Zr2PdAu intermetallic (P4/mmm, No. 123) was studied in r2SCAN, where its elastic stiffness constant C44 equals 64.34 GPa.

magnesium boron nitride (P4/mmm, No. 123) was studied in PET-MAD-S 1.6 (machine-learned potential), where its elastic stiffness constant C44 equals 18.16 GPa, its Poisson's ratio (Voigt–Reuss–Hill average) equals 0.314, its longitudinal wave velocity of the polycrystalline aggregate equals 8.153 km/s, its isotropic aggregate VS equals 4.242 km/s and its Debye temperature from elastic constants equals 641.4 K.

Within PBEsol, ScNi2Pb intermetallic (Fm-3m, No. 225) is found to have an elastic stiffness constant C44 of 65.28 GPa, a Poisson's ratio (Voigt–Reuss–Hill average) of 0.346, a longitudinal wave velocity of the polycrystalline aggregate of 4.368 km/s, an isotropic aggregate VS of 2.121 km/s and a Debye temperature from elastic constants of 285.2 K.

Within rVV10, Se4O9 (R-3, No. 148) is found to have an elastic stiffness constant C44 of 9.68 GPa, a maximum zone-centre phonon frequency ω_max of the modelled cell of 732.9 1/cm and a Poisson's ratio (Voigt–Reuss–Hill average) of 0.293.

calcium zirconium hydride (CaZrH6) (Fm-3m, No. 225) was studied in PBEsol, where its elastic stiffness constant C44 equals 2.92 GPa and its Poisson's ratio (Voigt–Reuss–Hill average) equals 0.336.

Sc2HfIr2 intermetallic (P-3m1, No. 164) was studied in PET-MAD-S 1.6 (machine-learned potential), where its elastic stiffness constant C44 equals 60.26 GPa, its Poisson's ratio (Voigt–Reuss–Hill average) equals 0.340, its longitudinal wave velocity of the polycrystalline aggregate equals 4.166 km/s, its isotropic aggregate VS equals 2.053 km/s and its Debye temperature from elastic constants equals 253.6 K.

Within PET-OMAD-S+D3(BJ) (machine-learned potential), GeSi4C5 (I-4, No. 82) is found to have an elastic stiffness constant C44 of 218.6 GPa, a Poisson's ratio (Voigt–Reuss–Hill average) of 0.187, an estimated Vickers hardness (empirical correlation) of 25.43 GPa, a longitudinal wave velocity of the polycrystalline aggregate of 10.60 km/s, an isotropic aggregate VS of 6.577 km/s and a Debye temperature from elastic constants of 987.4 K.

Within PET-OMat-S (machine-learned potential), lanthanum copper rhodium germanide (LaCuRhGe2) (I-4m2, No. 119) is found to have an elastic stiffness constant C44 of 50.37 GPa, a Poisson's ratio (Voigt–Reuss–Hill average) of 0.318, a longitudinal wave velocity of the polycrystalline aggregate of 4.387 km/s, an isotropic aggregate VS of 2.267 km/s and a Debye temperature from elastic constants of 284.1 K.

Y2AgO2 (I4/mmm) was studied in MACE-MPA-0 (machine-learned potential), where its elastic stiffness constant C44 equals 18.73 GPa, its Poisson's ratio (Voigt–Reuss–Hill average) equals 0.308, its longitudinal wave velocity of the polycrystalline aggregate equals 4.534 km/s, its isotropic aggregate VS equals 2.388 km/s and its Debye temperature from elastic constants equals 299.7 K.

In the lab, AgInSe2 (chalcopyrite, I-42d) shows a Debye temperature of 138 K (single crystal). In the lab, AgInSe2 (tetragonal chalcopyrite, I-42d) shows a longitudinal speed of sound of 3.296 km/s (ceramic, ultrasonic resonance interference) and a transverse speed of sound of 1.515 km/s (ceramic, ultrasonic resonance interference). Within PBEsol, CuAu-ordered silver indium selenide is found to have an elastic stiffness constant C44 of 20.11 GPa, a Poisson's ratio (Voigt–Reuss–Hill average) of 0.380, a longitudinal wave velocity of the polycrystalline aggregate of 3.563 km/s, an isotropic aggregate VS of 1.570 km/s and a Debye temperature from elastic constants of 175.3 K.

SrYGa4 intermetallic (I-4m2, No. 119) was studied in SevenNet-0 (machine-learned potential), where its elastic stiffness constant C44 equals 11.98 GPa, its Poisson's ratio (Voigt–Reuss–Hill average) equals 0.386, its longitudinal wave velocity of the polycrystalline aggregate equals 3.581 km/s, its isotropic aggregate VS equals 1.542 km/s and its Debye temperature from elastic constants equals 181.4 K.

BiSrPO6 (P312, No. 149) was studied in MACE-MPA-0 (machine-learned potential), where its elastic stiffness constant C44 equals 35.95 GPa, its Poisson's ratio (Voigt–Reuss–Hill average) equals 0.297, its longitudinal wave velocity of the polycrystalline aggregate equals 5.206 km/s, its isotropic aggregate VS equals 2.798 km/s and its Debye temperature from elastic constants equals 386.8 K.

Within r2SCAN, B2 AlY is found to have an elastic stiffness constant C44 of 71.70 GPa, a Poisson's ratio (Voigt–Reuss–Hill average) of 0.253, a longitudinal wave velocity of the polycrystalline aggregate of 5.406 km/s, an isotropic aggregate VS of 3.108 km/s and a Debye temperature from elastic constants of 359.4 K.

Within PET-OMat-S (machine-learned potential), WRu2Co intermetallic (P4/mmm, No. 123) is found to have an elastic stiffness constant C44 of 203.2 GPa, a Poisson's ratio (Voigt–Reuss–Hill average) of 0.271, a longitudinal wave velocity of the polycrystalline aggregate of 5.907 km/s, an isotropic aggregate VS of 3.313 km/s and a Debye temperature from elastic constants of 461.2 K.

Within PET-MAD-S 1.6 (machine-learned potential), SnAl4As2Se (I-42m, No. 121) is found to have an elastic stiffness constant C44 of 43.94 GPa, a maximum zone-centre phonon frequency ω_max of the modelled cell of 367.6 1/cm, a Poisson's ratio (Voigt–Reuss–Hill average) of 0.262, a longitudinal wave velocity of the polycrystalline aggregate of 5.242 km/s, an isotropic aggregate VS of 2.979 km/s and a Debye temperature from elastic constants of 338.4 K.

Within PET-OMat-S (machine-learned potential), Ga3CuSb2Se2 (P-4m2, No. 115) is found to have an elastic stiffness constant C44 of 34.32 GPa, a Poisson's ratio (Voigt–Reuss–Hill average) of 0.277, a longitudinal wave velocity of the polycrystalline aggregate of 3.998 km/s, an isotropic aggregate VS of 2.221 km/s and a Debye temperature from elastic constants of 247.8 K.